Sc2CSe(11-20) in R3m, 7.6 Å thick
functional: DFT (PBE)
EA: 2.91 eV

ScAl3O6(10-10) in P-3m1, 8.2 Å thick
functional: DFT (PBE)
EA: 3.11 eV

In2AlAs3(1 0 0) in I-4m2, 4.3 Å thick
functional: PBE0@PBE
EA: 3.04 eV

SiS2 in P21/c, atomically thin sheet, 2L
functional: PBE+D3
EA: 3.30 eV

CdHgZn2Cl8, atomically thin sheet
functional: DFT (PBE)
EA: 4.87 eV

CsRbSiBrI5(0 1 0) in Imm2, 11.9 Å thick
functional: DFT (PBEsol)
EA: 5.20 eV

TiO2, (001) film, about 9 Å thick, with Se for the outermost O
functional: RPBE
EA: 4.89 eV

alpha-PbO in P4/nmm, sheet, 1 layer
functional: r2SCAN+rVV10
EA: 1.78 eV

BiSb3Se2Te4 in Cm, atomically thin sheet, 1-layer-thick film
functional: r2SCAN+D3(BJ)
EA: 4.23 eV

Ge2N2O(1 1 0) in Cmc21, 19.7 Å thick
functional: PBE0@PBE
EA: 3.53 eV

corundum-type In2O3(0001), 4.9 Å thick
functional: HSE06@PBE
EA: 4.28 eV
expt.: In2O3 (Ia-3): electron affinity 4.3 eV

Rb2ClI in P4/mmm, (110) surface, 5.8 Å film
functional: DFT (PBEsol)
EA: 1.58 eV

Ga6P3Sb2As(1 0 0) in C2, 6.1 Å thick
functional: DFT (PBE)
EA: 4.57 eV

cubic BaCl2(1 1 1), 4.3 Å thick
functional: r2SCAN meta-GGA
EA: 1.46 eV

Al3PAs2(11-20) in P3m1, 4.0 Å thick
functional: DFT (PBEsol)
EA: 3.82 eV

InAlAsBi in R3m, (11-20) surface, 11.2 Å film
functional: RPBE
EA: 3.79 eV

GaAlN2(11-20) in P3m1, 7.9 Å thick
functional: DFT (PBE)
EA: 3.66 eV

Ga2TeSe in R3m, atomically thin sheet, 3L
functional: r2SCAN+D4
remark: doubtful
EA: 3.65 eV

wurtzite AlP(10-10) in P63mc, 6.7 Å thick
functional: HSE06@PBE
EA: 3.57 eV

LiAsSe2 in Cc, (010) surface, 13.5 Å film
functional: DFT (PBEsol)
EA: 4.62 eV

LuCrO3(1 0 0) in Pnma, 11.0 Å thick
functional: DFT (PBEsol)
remark: not the ground state
EA: 3.59 eV

Ga4Se3S in Cm, atomically thin sheet, 1-layer-thick film
functional: HSE06@PBE
remark: doubtful
EA: 3.35 eV

CuPt-ordered In2AsSb in R3m, (11-20) surface, 6.7 Å film
functional: PBE+D3(BJ)
EA: 4.32 eV

ZnTe(1 1 0), 4.4 Å thick
functional: DFT (PBEsol)
EA: 2.91 eV
expt.: ZnTe (F-43m): electron affinity 3.53 eV